Computed values

revPBE gives cubic perovskite SrTiO₃ a computed smallest valence-to-conduction band gap at the same k-point of 2.188 eV. As measured, SrTiO3 (Pm-3m) has a smallest direct gap of 3.75 eV (perovskite, ellipsometry).
HSE03 gives Sr2ZrTiO6 in Fm-3m a computed smallest valence-to-conduction band gap at the same k-point of 3.730 eV.
HSE06@PBE predicts that Cd₂ZnTe₃ in No. 8 ([001] axis strained uniaxially by -0.5%) has a computed smallest valence-to-conduction band gap at the same k-point of 1.313 eV.
HSE06 predicts that Li₄HfCO₆ in No. 5 (P = 16 GPa) has a computed smallest valence-to-conduction band gap at the same k-point of 6.255 eV.
HSE06@PBE gives 8H-ZnS in No. 186 ([0001] axis strained uniaxially by +1.5%) a computed smallest valence-to-conduction band gap at the same k-point of 3.092 eV. Experimentally, unstrained ZnS (8H, P63mc) has a band gap of 3.83 eV.
HSE06 gives matlockite (PbFCl) in No. 129 (-2.25% (001) biaxial strain, out-of-plane dimension fixed) a computed smallest valence-to-conduction band gap at the same k-point of 4.663 eV. In experiments on unstrained PbFCl (P4/nmm), the band gap is 5.2 eV (single crystal, reflection spectroscopy).
AM05 predicts that BaMgHfTiO₆ in No. 216 has a computed smallest valence-to-conduction band gap at the same k-point of 1.628 eV.
HSE06@PBE gives ZnO in P63mc a computed smallest valence-to-conduction band gap at the same k-point of 2.380 eV. As measured, ZnO (wurtzite, P63mc) has a band gap of 3.37 eV (bulk).
GW (G₀W₀@PBE) predicts that InGa₂N₃ in No. 119 ([001] axis strained uniaxially by +2%) has a computed smallest valence-to-conduction band gap at the same k-point of 1.364 eV.
GW (G₀W₀@PBE) predicts that ordered In₀.₅Ga₀.₅Se in No. 186 has a computed smallest valence-to-conduction band gap at the same k-point of 1.156 eV.
HSE06 predicts that rutile GeO₂ in No. 136 has a computed smallest valence-to-conduction band gap at the same k-point of 3.030 eV. As measured, GeO2 (P42/mnm) has a band gap of 4.6 eV (rutile).
PBE predicts that YNbO₄ in No. 65 (P = 4.5 GPa) has a computed smallest valence-to-conduction band gap at the same k-point of 2.552 eV. In the lab, YNbO4 (C2/c) at ambient pressure shows a band gap of 4.1 eV.
HSE06@PBE gives ordered GaTe₀.₁₂₅Se₀.₈₇₅ in No. 156 ((0001)-plane biaxial strain: -2.4%) a computed smallest valence-to-conduction band gap at the same k-point of 1.244 eV.
PBEsol predicts that 33R-SiC in R3m (-1.5% uniaxial strain along [11-20]) has a computed smallest valence-to-conduction band gap at the same k-point of 2.933 eV. Experimentally, unstrained SiC (cubic, F-43m) has a smallest direct gap of 6.0 eV (300 K).
HSE06@PBE predicts that YLuAl₂O₆ in No. 164 ((0001)-plane biaxial strain: +1.6%) has a computed smallest valence-to-conduction band gap at the same k-point of 5.567 eV.
HSE06@PBE gives CdS in No. 186 a computed smallest valence-to-conduction band gap at the same k-point of 2.020 eV. As measured, CdS (sphalerite, F-43m) has a band gap of 2.4 eV.
PBEsol predicts that KBS₂ in No. 160 has a computed smallest valence-to-conduction band gap at the same k-point of 0.349 eV.
PBE0@PBE gives Si₂GeO₆ in No. 5 ([100] axis strained uniaxially by -0.75%) a computed smallest valence-to-conduction band gap at the same k-point of 7.482 eV.
HSE06@PBE predicts that CdZn₂S₃ in No. 44 (+1% (100) biaxial strain, out-of-plane dimension fixed) has a computed smallest valence-to-conduction band gap at the same k-point of 2.451 eV.
HSE06@PBE gives KNbO3 in R-3 a computed smallest valence-to-conduction band gap at the same k-point of 6.110 eV.
GW (G₀W₀@PBE) predicts that Li2CaGeO4 in I-42m (-1.5% biaxial strain in the (001) plane) has a computed smallest valence-to-conduction band gap at the same k-point of 6.796 eV.
GW (G₀W₀@PBEsol) predicts that CsKNiF₆ in No. 216 has a computed smallest valence-to-conduction band gap at the same k-point of 5.312 eV.
PBE0 gives LaScSi₂O₇ in No. 5 (P = 16 GPa) a computed smallest valence-to-conduction band gap at the same k-point of 7.833 eV.
HSE03 gives Cs₂Ni₂Cl₃I₃ in No. 8 (↑↓↑↓ spin stacking of (001) planes) a computed smallest valence-to-conduction band gap at the same k-point of 2.851 eV and a highest spin magnetic moment among all atomic sites of 1.591 Bohr magnetons.
PBEsol gives Mg₄TeO₇ in No. 216 (-3.6% (001) biaxial strain, out-of-plane dimension fixed) a computed smallest valence-to-conduction band gap at the same k-point of 1.096 eV.
r2SCAN+D3(BJ) gives InTe in P63/mmc a computed smallest valence-to-conduction band gap at the same k-point of 0.766 eV. As measured, InTe (P63/mmc) has a band gap of 2.1 eV (film, 1 layer, scanning tunnelling spectroscopy).
PBEsol predicts that Pb₂TiSnO₆ in No. 107 (uniaxial ε_[100] = +2%, ε_⊥ = 0) has a computed smallest valence-to-conduction band gap at the same k-point of 2.555 eV.
LAK predicts that Li₇BiO₆ in No. 146 (with the lattice vectors of Li₇TaO₆) has a computed smallest valence-to-conduction band gap at the same k-point of 3.281 eV.
WC predicts that KLi2BN2 in I4/mmm (+1.5% biaxial strain in the (110) plane) has a computed smallest valence-to-conduction band gap at the same k-point of 3.912 eV.
PBEsol predicts that LaTi₂TaO₈ in No. 119 (with the lattice vectors of LaSi₂TaO₈) has a computed smallest valence-to-conduction band gap at the same k-point of 2.968 eV.
PBEsol gives SiSn in P3m1 (-1.5% biaxial strain in the (0001) plane) a computed smallest valence-to-conduction band gap at the same k-point of 0.427 eV.
PBEsol+U predicts that La₃AlO₆ in No. 38 has a computed smallest valence-to-conduction band gap at the same k-point of 2.937 eV.